Computed values

Q: What does SevenNet-0 (machine-learned potential) give for Zr<sub>4</sub>AuAs (P4/mcc)?
A: The V/N is 20.7 Å^3/atom.

Q: What does hybrid DFT (HSE06) give for S<sub>O</sub> (site 4 of 6) in TaNbO<sub>5</sub> (P2/m) (substitution level 1/20)?
A: The theoretical largest gap near E<sub>F</sub> is 2.524 eV and the theoretical HOMO-LUMO gap is 2.524 eV.

Task: estimate the MS1 result for Zr3Mn2Zn (P4/mmm).
Answer: density of states within about 0.2 eV of the Fermi energy 0.661 states/eV per atom

Task: estimate the r2SCAN+D3(BJ) result for a 2D slab of InGa<sub>5</sub>TeSe<sub>5</sub> (Cm) (2L).
Answer: cleavage energy 0.27 J m⁻²

Q: What does hybrid DFT (HSE06) give for neutral In<sub>Ga</sub> (site 1 of 2) in InCu<sub>3</sub>Ga<sub>4</sub>O<sub>8</sub> (Pmm2) (periodic cell with 32 atoms)?
A: The theoretical HOMO-LUMO gap is 0.000 eV.

Task: estimate the r2SCAN+SOC result for CaIrGaSn(0 1 0) surface (Cmc2<sub>1</sub>) (10.5 Å slab) (remark: doubtful: it includes the strain energy of another functional's geometry).
Answer: E<sub>surf</sub> 0.81 J m⁻²

Task: estimate the DFT (PBEsol) result for MgHfPt<sub>2</sub>Sb<sub>2</sub>(1 1 0) surface (I-42d) (8.9 Å slab).
Answer: E<sub>surf</sub> 1.37 J m⁻²

Task: estimate the hybrid DFT (HSE06) result for a neutral N-on-S antisite in Sc4SnN2S (P-6m2) (32-atom cell).
Answer: density of states within about 0.4 eV of the Fermi energy 0.273 states/eV per atom

Task: estimate the PET-OMAD-S (machine-learned potential) result for La<sub>5</sub>Pt<sub>2</sub>(0 0 1) surface (C2/c) (7.2 Å slab).
Answer: E<sub>surf</sub> 0.82 J m⁻²

Q: What does DFT (PBEsol) give for Ag3PO4 (R3c)?
A: The V/N is 13.4 Å^3/atom.
Experiment gives Ag3PO4 (P-43n) a volume of 13.68 Å³/atom (diffraction).

Task: estimate the r2SCAN+D3(BJ) result for Te<sub>2</sub>AsPS (C2/m).
Answer: V/N 24.4 Å^3/atom

Task: estimate the DFT (PBEsol) result for Ge<sub>Al</sub> in Zr<sub>6</sub>RhAl<sub>2</sub> (P-62m) (substitution level 1/6).
Answer: ΔE<sub>sub</sub> -1.03 eV

Q: What does r2SCAN+SOC give for HfSb<sub>2</sub>(1 0 1) surface (I4/mcm) (4.5 Å slab) (remark: doubtful: it includes the strain energy of another functional's geometry)?
A: The E<sub>surf</sub> is 0.91 J m⁻².

Q: What does HSE06+D3(BJ) give for P substituting for Se in BeSe (P4/nmm) (1 in 16) (remark: doubtful: it includes the strain energy of another functional's geometry)?
A: The ΔE<sub>sub</sub> is 2.83 eV.

Q: What does WC give for the (11-20) surface of TiSiC2 (P3m1) (9.7 Å film) (remark: doubtful: it includes the strain energy of another functional's geometry)?
A: The E<sub>surf</sub> is 2.14 J m⁻².

Task: estimate the r2SCAN+rVV10 result for SrMnF<sub>6</sub>(11-20) surface (R-3m) (7.1 Å slab).
Answer: maximum local spin moment 2.539 μ_B

Q: What does vdW-DF2 give for Fe2MnGeN (I4/mcm) (remark: not the ground state; doubtful: it includes the strain energy of another functional's geometry)?
A: The E<sub>f</sub> is 0.10 eV atom⁻¹.

Task: estimate the DFT (LDA) result for NaC(0 1 0) surface (Immm) (10.8 Å slab).
Answer: theoretical bandgap 3.16 eV

Task: estimate the r2SCAN+rVV10 result for Ni<sub>2</sub>CuAl<sub>5</sub>(11-20) surface (R3m) (6.9 Å slab).
Answer: E<sub>surf</sub> 1.58 J m⁻²

Task: estimate the r2SCAN+SOC result for Y<sub>4</sub>AgAl<sub>3</sub>(1 1 0) surface (P4/mmm) (12.6 Å slab).
Answer: work function φ 3.49 eV

Task: estimate the HISS result for Ba<sub>2</sub>ThAg<sub>2</sub>Se<sub>5</sub>(0 1 0) surface (C2/m) (6.5 Å slab) (remark: doubtful: it includes the strain energy of another functional's geometry).
Answer: E<sub>surf</sub> 0.73 J m⁻²

Q: What does DFT (LDA) give for AgAl<sub>5</sub>(10-10) surface (P-3m1) (5.0 Å slab)?
A: The density of states within about 0.2 eV of the Fermi energy is 0.449 states/eV per atom.

Task: estimate the DFT (r2SCAN) result for neutral Ti<sub>Cu</sub> (site 2 of 2) in TiCu<sub>6</sub>Al<sub>6</sub> (C2/m) (periodic cell with 26 atoms).
Answer: average outward relaxation of the first-neighbor shell around the defect 0.064 Å and largest displacement of a host atom 0.105 Å

Q: What does hybrid DFT (HSE06) give for Sc<sub>2</sub>PSe (R-3m)?
A: The density of states within about 0.4 eV of the Fermi energy is 0.308 states/eV per atom.

Q: What does DFT (PBEsol) give for a (010)-oriented film of ZrRuIn (t<sub>film</sub> ≈ 12 Å, surface ∥ parent {001}_tet, Zn replacing the outermost In)?
A: The ⟨d<sub>NN</sub>⟩ is 2.660 Å, the vertical distance between the top and bottom atoms is 8.896 Å and the shortest interatomic distance between a substituted site and the remainder of the film is 2.580 Å.

Q: What does DFT (r2SCAN) give for UTcC<sub>2</sub>(0 0 1) surface (Pnma) (16.4 Å slab)?
A: The ⟨d<sub>NN</sub>⟩ is 2.131 Å, the film thickness measured between the outermost atomic centers is 15.79 Å and the shortest interatomic distance is 1.901 Å.

Q: What does DFT (PBEsol) give for CoPd<sub>3</sub>Ni<sub>3</sub> (Imm2) (remark: without LO-TO splitting)?
A: The highest-frequency Γ mode without LO–TO splitting is 259 1/cm.

Q: What does r2SCAN+rVV10 give for neutral V<sub>Sc</sub> in ScFe<sub>4</sub>Ga (F-43m) (24-site supercell, all Δμ = 0 relative to the elemental phases) (remark: doubtful: it includes the strain energy of another functional's geometry)?
A: The formation energy is 3.51 eV.

Q: What does hybrid DFT (HSE06) give for Cd<sub>Au</sub> in L10 AuCu (substitution level 1/16)?
A: The density of states within about 0.4 eV of the Fermi energy is 0.240 states/eV per atom.

Q: What does hybrid DFT (HSE06) give for Al<sub>3</sub>N<sub>2</sub>P (Cmc2<sub>1</sub>)?
A: The theoretical bandgap is 3.46 eV.

Task: estimate the DFT (PBEsol) result for CuAg3Pb2Te6 (P1).
Answer: V/N 32.2 Å^3/atom

Task: estimate the DFT (r2SCAN) result for a rubidium dopant on a potassium site in K2HfTaO6 (potassium hafnium tantalum oxide) (No. 225) (1 in 8).
Answer: lattice constant a 8.151 Å, mean dopant-site bond length (CN = 12) 2.903 Å and change in cell volume per atom 0.379 %